Calculated properties

We ran DFT-r2SCAN on ordered Mg0.2Hg0.2Zn0.6Te (R3m) and found that its harmonic average of the effective mass of holes over crystal directions is 0.251 m₀.

When ordered CsSnP0.5Sb0.5 (P3m1) is calculated with DFT-PBEsol, the harmonic average of the effective mass of holes over crystal directions is 0.367 m₀, the G_H is 14.66 GPa, the VRH-averaged elastic modulus E is 36.90 GPa, the elastic constant C11 is 43.76 GPa and the elastic constant C12 is 18.11 GPa.

When ordered Mg0.5Hg0.5SiSb2 (I-4) is calculated with DFT-PBEsol (remark: doubtful: the gap is so narrow that the bands may be inverted), the harmonic average of the effective mass of holes over crystal directions is 0.062 m₀.

We ran rVV10 on the strontium bismuth selenide Sr3Bi2Se6 (R-3m) and found that its harmonic average of the effective mass of holes over crystal directions is 0.558 m₀, its G_H is 24.21 GPa, its VRH-averaged elastic modulus E is 60.73 GPa, its elastic constant C11 is 79.24 GPa and its elastic constant C12 is 22.93 GPa.

We ran SCAN on HfSn2SiO6 (R3) and found that its harmonic average of the effective mass of holes over crystal directions is 0.471 m₀.

We ran BEEF-vdW on Fr2PI3Br2 (Cm) (remark: doubtful) and found that its harmonic average of the effective mass of holes over crystal directions is 2.224 m₀.

We ran HLE17 on ordered AlAs0.25Sb0.75 (P-4m2) and found that its harmonic average of the effective mass of holes over crystal directions is 0.226 m₀.

We ran TASK on the strontium bismuth bromide Sr3BiBr3 (Pm-3m) and found that its harmonic average of the effective mass of holes over crystal directions is 0.428 m₀.

When the beryllium copper gallium selenide Be2CuGaSe4 (I-42m) is calculated with v2-sregTM, the harmonic average of the effective mass of holes over crystal directions is 0.443 m₀.

When TiAgNaRb2Se4 (C222) is calculated with r²SCAN+D3(BJ)-ATM, the harmonic average of the effective mass of holes over crystal directions is 0.912 m₀ and the highest zone-center phonon frequency of the computed cell is 333.8 1/cm.

We ran DFT-r2SCAN on ordered Al1.5In0.5SiO5 (Pnn2) (remark: doubtful) and found that its harmonic average of the effective mass of holes over crystal directions is 3.095 m₀.

When Y2TiMoO8 (I-4) is calculated with DFT-PBEsol (remark: doubtful), the harmonic average of the effective mass of holes over crystal directions is 2.362 m₀.

We ran DFT-r2SCAN on the potassium lead tin antimonide K2PbSnSb2 (P3m1) and found that its harmonic average of the effective mass of holes over crystal directions is 0.305 m₀.

When BaCaBiBr (R-3m) is calculated with DFT-r2SCAN, the harmonic average of the effective mass of holes over crystal directions is 1.544 m₀.

We ran DFT-PBEsol on ordered Ga0.5Al0.5P0.25Sb0.25As0.5 (Fmm2) and found that its harmonic average of the effective mass of holes over crystal directions is 0.171 m₀, its G_H is 39.52 GPa, its VRH-averaged elastic modulus E is 99.51 GPa, its highest zone-center phonon frequency of the computed cell is 406.9 1/cm, its formation energy referenced to the Fmm2 phases of Ga2Al2PAs3 and Ga2Al2PSb3 is 8.764 meV per atom and its Voigt-Reuss-Hill Poisson ratio ν_VRH is 0.259.

As measured, NaLa2RuO6 (P21/c) has an ordered moment of 1.87 μB (for Ru, at 4 K, by neutron diffraction, on a powder). When the sodium lanthanum ruthenium oxide NaLa2RuO6 (C2/m) is calculated with DFT-r2SCAN (remark: not the ground state), the harmonic average of the effective mass of holes over crystal directions is 2.253 m₀ and the largest atomic spin magnetic moment is 1.784 μB.

We ran AM05 on the mercury nitride HgN2 (C2/m) and found that its harmonic average of the effective mass of holes over crystal directions is 0.491 m₀.

We ran WC on AlGaCdSSe3 (P1) and found that its harmonic average of the effective mass of holes over crystal directions is 0.509 m₀.

When ScWN3 (P21/m) is calculated with DFT (LDA) (remark: doubtful), the harmonic average of the effective mass of holes over crystal directions is 0.591 m₀.

When the lutetium hafnium oxide Lu2HfO5 (C2/c) is calculated with DFT-PBEsol (remark: doubtful: two programs disagree under PBEsol), the harmonic average of the effective mass of holes over crystal directions is 1.264 m₀.

We ran DFT-PBEsol on CdLi2SiSe4 (I-42m) and found that its harmonic average of the effective mass of holes over crystal directions is 1.208 m₀, its G_H is 14.63 GPa, its VRH-averaged elastic modulus E is 38.90 GPa, its elastic constant C11 is 56.71 GPa and its elastic constant C12 is 38.30 GPa.

We ran TASK on KSr2SbO (P4/mmm) and found that its harmonic average of the effective mass of holes over crystal directions is 0.396 m₀.

When YTlGeI6 (P312) is calculated with r²SCAN+SOC, the harmonic average of the effective mass of holes over crystal directions is 1.690 m₀.

When ordered Hg0.5Cd0.25Zn0.25Te (I-4) is calculated with r²SCAN+D4, the harmonic average of the effective mass of holes over crystal directions is 0.102 m₀.